DFT results

crystal  space group  case  functional  remark  result  lab value
tetragonal perovskite lead titanate  -  +0.75% [110] uniaxial strain  PBE  -  lattice constant a 3.852 Å; c-axis length 4.727 Å; density ρ 7.174 g cm⁻³; mean nearest-neighbour (NN) spacing 1.992 Å; shortest O nearest-neighbour distance 1.742 Å; distance from oxygen to the furthest atom in its first coordination sphere 1.994 Å  unstrained PbTiO3 (tetragonal perovskite, P4mm): a = 3.899, c = 4.153 Å (298 K), density 7.97 g/cm³
AgCuAl₂  Cm, No. 8  -0.8% [001] uniaxial strain  PBE  -  theoretical bandgap 0.0 eV  -
FeTaN₂  P6̄m2, No. 187  -  PET-OMat-S (machine-learned potential)  -  heat of formation -0.5 eV/atom  -
ScPb₂PS₆  Fm3̄m, No. 225  -  vdW-DF2  -  near-Fermi-level density of states (DOS, window half-width ≈ 0.2 eV) 0.716 states/eV per atom  -
ordered Si₂.₅Ge₀.₅N₄  Pm, No. 6  +2% isotropic strain within the (001) plane  PBE0@PBE  -  theoretical lowest direct band-gap energy E_dir 6.125 eV  -
lanthanum lutetium oxide  P3m1, No. 156  -  revPBE  -  mean atomic volume 15 Å³ per atom  -
TiCu₃O₄  P2/m, No. 10  1.5 GPa  SCAN  -  maximum atom-resolved spin moment 0.648 Bohr magnetons  -
CaZnO₂  P3m1, No. 156  -  PBE  -  softest optical mode frequency at q = 0 (negative if unstable) 106.4 cm-1; average electronic part of the relative permittivity 4.131; isotropically averaged refractive index n(λ → ∞) 2.032  -
beta-zinc pyrovanadate  -  -  HSE03  -  theoretical lowest direct band-gap energy E_dir 3.645 eV  -
ordered Na₀.₅Li₀.₅Ge  Imm2, No. 44  -  PBEsol  -  density ρ 2.829 g cm⁻³; mean nearest-neighbour (NN) spacing 2.566 Å; lattice constant a 4.595 Å; b 7.040 Å; c-axis length 6.357 Å; average first-shell bond length around the Ge site 2.262 Å  -
hexagonal lanthanum oxide  P3̄m1, No. 164  3 GPa  HSE06@PBE  -  theoretical bandgap 5.8 eV  La2O3 (P-3m1) at ambient pressure: band gap 6.0 eV (indirect, approximate)
BaPbO3  Imma  -  PET-OMat-S (machine-learned potential)  -  mean atomic volume 16 Å³ per atom  volume 15.44 Å³/atom (diffraction)
HfSiGe₂  P4̄m2, No. 115  -  PBEsol  -  near-Fermi-level density of states (DOS, window half-width ≈ 0.2 eV) 0.505 states/eV per atom; average electron speed at the Fermi level 3.242 10⁵ m/s  -
SnGeSi2O8  C2  -  SevenNet-0 (machine-learned potential)  without LO-TO splitting  maximum zone-center phonon frequency (no LO-TO splitting) 1050 cm-1  -
ordered In₀.₇₅Al₀.₂₅P₀.₇₅As₀.₂₅  P3m1, No. 156  -  PBEsol  without LO-TO splitting  maximum zone-center phonon frequency (no LO-TO splitting) 417 cm-1  -
SnGe3Se4  Pm  +1.5% biaxial strain in the (001) plane, other dimensions held  rev-vdW-DF2  -  theoretical bandgap 0.8 eV  -
Sc₆InN₇  R3̄m, No. 166  -3% isotropic strain within the (0001) plane  MACE-MPA-0 (machine-learned potential)  -  mean atomic volume 11 Å³ per atom  -
AlB2-type hafnium diboride  -  [0001] axis strained by +3%, remaining dimensions unchanged  PBEsol  -  softest optical mode frequency at q = 0 (negative if unstable) 425.5 cm-1  -
Hf₂TiNbO₈  P2/m, No. 10  -  PBE  -  mean atomic volume 12 Å³ per atom  -
Cs₂PbGeO₄  C2, No. 5  -  PBEsol  doubtful  orientationally averaged effective hole mass (harmonic average) 3.650 m_0  -
perovskite potassium magnesium fluoride  Pm3̄m, No. 221  -  PBEsol  -  mean atomic volume 13 Å³ per atom  volume 12.70 Å³/atom (diffraction)
Bi2WO6  Aea2  -1.6% uniaxial strain along [001]  HSE06@PBE  -  theoretical lowest direct band-gap energy E_dir 3.243 eV  -
Pb3Cd2S3Se2  R3m  -  PET-OMat-S (machine-learned potential)  -  softest optical mode frequency at q = 0 (negative if unstable) -44.19 cm-1  -
ordered CuCd₀.₅Zn₀.₅O₂  Cm, No. 8  -  PBE  -  mean atomic volume 13 Å³ per atom  -
BaSrZrSnO₆  P4/nmm, No. 129  -  r2SCAN  -  heat of formation -3.0 eV/atom  -
Ba₂RuNbO₆  P4/mmm, No. 123  +3% [110] uniaxial strain  r2SCAN  -  theoretical bandgap 0.0 eV  -
trigonal Te  P3121  -1% biaxial strain in the (0001) plane  PET-MAD-S 1.6+D3(BJ) (machine-learned potential)  -  softest optical mode frequency at q = 0 (negative if unstable) 84.99 cm-1  -
Ta₃W₄Ag  Pm, No. 6  -  EAM (force field)  without LO-TO splitting  maximum zone-center phonon frequency (no LO-TO splitting) 205 cm-1  -
ScVSi  Pnma, No. 62  -  PBE  -  net spin moment 0.0 μB/atom  -
scandium aluminate  R3c, No. 161  +3% isotropic strain within the (0001) plane  SevenNet-0 (machine-learned potential)  -  softest optical mode frequency at q = 0 (negative if unstable) 213.8 cm-1  -
In4SbN3  P-43m  -  LDA  -  polycrystalline Poisson's ratio ν (Hill average) 0.382; Vickers hardness HV from an empirical formula 3.955 GPa; polycrystalline longitudinal elastic wave velocity vl 4.458 km s⁻¹; transverse sound velocity vt of the polycrystalline aggregate 1.952 km s⁻¹; Debye temperature from elastic constants 246.7 K  -
CsCl-type AlRu  -  -  PET-OMat-S (machine-learned potential)  -  polycrystalline longitudinal elastic wave velocity vl 6.419 km s⁻¹; transverse sound velocity vt of the polycrystalline aggregate 3.499 km s⁻¹; Debye temperature from elastic constants 487.1 K  -